WSeS (space group No. 8)
functional: PBE+D3(BJ)
unit cell dimension a: 5.573 Å
unit cell dimension b: 9.647 Å
lattice constant c: 6.508 Å
mass density: 8.724 g cm⁻³
mean nearest-neighbour distance: 2.448 Å
angle between the a and c axes of the conventional cell: 105.8 °

HfNb$_5$C$_3$Ge$_3$ (space group No. 156)
functional: GGA-PBEsol
electronic density of states near the Fermi level (within about 0.4 eV): 0.719 states/eV per atom

MgPbAl$_4$O$_8$ (space group No. 216)
functional: r²SCAN
remark: doubtful
direction-averaged hole mass m$_h$ (harmonic mean): 1.727 m_e

PrBiTe2Cl2 (space group P4mm)
functional: PBE+D3(BJ)
maximum local spin moment: 1.943 Bohr magnetons

BiTiO$_3$ (space group No. 160)
functional: SevenNet-l3i5 (machine-learned potential)
average volume per atom: 13 Å³/atom

Gd2In (space group P63/mmc)
functional: GGA-PBEsol
average volume per atom: 28 Å³/atom
experiment: volume = 28.57 Å³/atom (diffraction)

WS$_2$ (space group No. 194)
functional: GLLB-SC
calculated minimum vertical band gap: 2.179 eV
experiment: smallest direct gap = 1.97 eV (spectroscopic ellipsometry)

Ru$_6$CN$_2$ (space group No. 149)
functional: SevenNet-0 (machine-learned potential)
remark: doubtful: it relaxed to a cell whose proportions differ from the given one's by over 8%
average volume per atom: 11 Å³/atom

SnSi2Ge3 (space group P3m1), +1% uniaxial strain along [0001], other dimensions held
functional: GFN1-xTB (tight binding)
remark: without LO-TO splitting
highest-frequency Γ mode without LO–TO splitting: 338 cm-1

SiPb (space group No. 186)
functional: GGA-PBEsol
remark: doubtful: it includes the strain energy of another functional's geometry
energy relative to the I$\bar{4}$m2 phase: -39.15 meV/atom

ordered KNaSi$_{0.25}$Ge$_{0.75}$As$_2$ (space group No. 5)
functional: PET-OMat-S (machine-learned potential)
average volume per atom: 29 Å³/atom

In$_2$Ga$_2$N$_3$As (space group No. 25)
functional: PET-MAD-S 1.6 (machine-learned potential)
arithmetic mean of the Voigt and Reuss shear moduli: 56.23 GPa
Young's modulus (Voigt–Reuss–Hill average): 146.2 GPa

ordered Ge$_{0.2}$Si$_{0.8}$ (space group No. 160)
functional: PET-OMAD-S (machine-learned potential)
average volume per atom: 20 Å³/atom

MnMoP$_2$ (space group No. 164)
functional: GGA-PBE
magnetization M: 0.4 μ_B/atom

LaNbO$_4$ (space group No. 13)
functional: GGA-PBE
calculated minimum vertical band gap: 3.560 eV
experiment: LaNbO4 (monoclinic fergusonite, C2/c): band gap = 4.35 eV (powder, UV-vis diffuse reflectance)

Nb$_2$VGe$_2$ (space group No. 127)
functional: GGA-PBE
calculated lowest unoccupied minus highest occupied band energy on the Brillouin-zone sampling grid (can exceed the band gap, 0 if smaller than 0.1 eV): 0.00 eV

ZrOSe (space group F-43m)
functional: GGA-PBE
average volume per atom: 18 Å³/atom

Rb$_4$PtPdF$_{12}$ (space group No. 166)
functional: GGA-PBEsol
remark: doubtful: it includes the strain energy of another functional's geometry
formation energy from the elements: -2.1 eV per atom

PrOBr (space group No. 129)
functional: GGA-PBEsol
magnetization M: 0.7 μ_B/atom

BaNaSi$_4$ (space group No. 10)
functional: PET-OMAD-S (machine-learned potential)
formation energy from the elements: -0.2 eV per atom

MgZn2O3 (space group P63mc)
functional: rigid-ion Morse (force field)
total energy with respect to the P3m1 configuration with 17% unlike-atom pairs: -0.164 meV/atom

GeCO$_4$ (space group No. 216)
functional: GW (G₀W₀@PBE)
calculated E$_{gap}$: 5.9 eV

GaInO$_3$ (space group No. 161)
functional: r²SCAN
calculated E$_{gap}$: 2.4 eV
experiment: GaInO3 (β-Ga2O3 type, C2/m): band gap = 3.3 eV (approximate)

ordered SnS$_{0.5}$Se$_{1.5}$ (space group No. 164)
functional: r2SCAN+D3(BJ)
electron effective mass m*: 0.30 m_e

Ca2BiCl (space group P3m1)
functional: PET-MAD-S 1.6 (machine-learned potential)
elastic tensor component C$_{44}$: 1.38 GPa
Poisson's ratio (Hill): 0.410
longitudinal sound speed in the polycrystalline material: 2.873 km/s
transverse elastic wave velocity in the polycrystal: 1.121 km/s
Debye temperature from elastic constants: 115.7 K

Be$_3$HgO$_4$ (space group No. 38)
functional: MACE-MPA-0 (machine-learned potential)
average volume per atom: 10 Å³/atom

ScB$_2$N$_3$ (space group No. 38)
functional: rev-vdW-DF2
average volume per atom: 9 Å³/atom

ordered GeS$_{0.5}$Se$_{0.5}$ (space group No. 123)
functional: PET-OMAD-S (machine-learned potential)
remark: without LO-TO splitting
highest-frequency Γ mode without LO–TO splitting: 117 cm-1

ordered Ta$_{0.5}$Nb$_{0.5}$C (space group No. 174), lattice parameters set to TaNbN$_2$ values
functional: RPBE
electronic density of states near the Fermi level (within about 0.4 eV): 0.538 states/eV per atom

hcp Cu
functional: r²SCAN
electronic density of states near the Fermi level (within about 0.2 eV): 0.311 states/eV per atom
average Fermi velocity: 10.01 10⁵ m/s
structural energy difference ΔE relative to the fcc phase: 8.73 meV/atom

ordered Nb$_4$NiSn$_{0.5}$Si$_{0.5}$ (space group No. 89), (110) in-plane biaxial strain of +2.25%
functional: GGA-PBEsol
unit cell dimension a: 6.265 Å
lattice constant c: 5.164 Å
mass density: 8.259 g cm⁻³
mean nearest-neighbour distance: 2.575 Å
smallest first-neighbour distance of tin: 2.582 Å
maximum first-shell bond length around tin: 2.848 Å

Y$_2$ScAlO$_6$ (space group No. 87)
functional: GGA-PBEsol
average volume per atom: 11 Å³/atom